First-principles data

| compound | symmetry | expt. | theory | remark | bulk elastic modulus [GPa] |
|---|---|---|---|---|---|
| chalcopyrite ZnSnAs2 | I-42d | - | r2SCAN0 | - | 67 |
| hcp Er | - | bulk modulus 44.4 GPa (hcp, 300 K) | rVV10 | - | 47 |
| ordered chalcopyrite P2SnZn | - | bulk modulus 69.4 GPa (chalcopyrite, 298 K) | r2SCAN+D3 | - | 76 |
| antifluorite Na2S | Fm-3m | bulk modulus 49.4 GPa (antifluorite, isothermal, literature value used as model input) | optB88-vdW | - | 30 |
| diamond (C) | - | bulk modulus 442 GPa (diamond) | HSEsol | - | 480 |
| BBe4 | P4/nmm | bulk modulus 132 GPa (ceramic, contains BeO and BeB2 impurities, some porosity) | SCAN | - | 140 |
| half-Heusler BiLaPd | - | - | LAK | - | 63 |
| BrCuSe3 | Pmna | - | HSE06+D3 | - | 29 |
| B4W | P63/mmc | B4W (hexagonal hP10, P63/mmc): bulk modulus 262.5 GPa (single crystal, 295 K, single-crystal X-ray diffraction under pressure to 54 GPa) | r2SCAN+rVV10 | - | 308 |
| rhombohedral Sb | R-3m | bulk modulus 38.3 GPa (measurement temperature between 1 and 300 K) | r2SCANh, Reuss's bound, as under hydrostatic pressure | - | 29 |
| CdTe | - | bulk modulus 42.9 GPa | BEEF-vdW | - | 32 |
| Eu | Im-3m | Eu (bcc, Im-3m): bulk modulus 8.3 GPa (300 K) | r2SCAN+D3 | - | 16 |
| scheelite GeO4Zr | - | bulk modulus 238 GPa | PBEsol, Reuss's bound at 300 K, on the crystal relaxed again in that | - | 212 |
| Co2SiO4 | Pnma | bulk modulus 148.2 GPa (olivine, single crystal, 298 K, adiabatic, Hill average of single-crystal constants, resonance) | r2SCAN+U | - | 150 |
| L12 Cu3Au | Pm-3m | bulk modulus 152 GPa | BLYP | - | 113 |
| Co3Al2Si3O12 | Ia-3d | - | r2SCANh | - | 192 |
| AlAs | - | bulk modulus 77 GPa (zincblende) | DFT (PBEsol) | - | 72 |
| 211 MAX phase AlCV2 | - | bulk modulus 152 GPa (sound velocities) | BEEF-vdW | - | 174 |
| Ca2N | R-3m | bulk modulus 45 GPa (synchrotron powder XRD in a diamond-anvil cell at room temperature) | revPBE+D3, Reuss's bound, as under hydrostatic pressure | - | 36 |
| delta3-MoN | - | bulk modulus 345 GPa (powder, synchrotron X-ray diffraction in a diamond anvil cell) | DFT (PBE) | - | 333 |
| rutile O2Sn | - | bulk modulus 205 GPa | r2SCAN, Reuss's bound at 300 K | - | 197 |
| rock-salt SbY | Fm-3m | bulk modulus 58 GPa (synchrotron powder X-ray diffraction under pressure) | r2SCANh | - | 64 |
| cubic BaZrO3 | Pm-3m | - | rev-vdW-DF2 | - | 158 |
| spinel FeO4V2 | - | - | revPBE | - | 172 |
| BH4Na | P42/nmc | bulk modulus 22.2 GPa (tetragonal) | revPBE+D3 | - | 22 |
| spinel Ga2O4Zn | Fd-3m | bulk modulus 233 GPa (spinel) | PBE+D3 | - | 177 |
| hcp Tc | - | bulk modulus 288 GPa (X-ray diffraction in a diamond anvil cell to 67 GPa) | SCAN | - | 332 |
| CaB3O3(OH)5·4H2O | P21/c | - | AM05 | it relaxed far from the starting structure | 30 |
| scheelite CaO4W | - | bulk modulus 74 GPa (scheelite, powder, ADXRD in diamond-anvil cell) | rev-vdW-DF2 | - | 81 |
| fluorite-type AuGa2 | - | - | SCAN | - | 99 |
| rutile GeO2 | P42/mnm | bulk modulus 257.6 GPa (rutile, ultrasonics) | revTPSS, Reuss's bound, as under hydrostatic pressure | - | 228 |
| chalcopyrite CuGaSe2 | - | bulk modulus 71 GPa (chalcopyrite) | BEEF-vdW | - | 54 |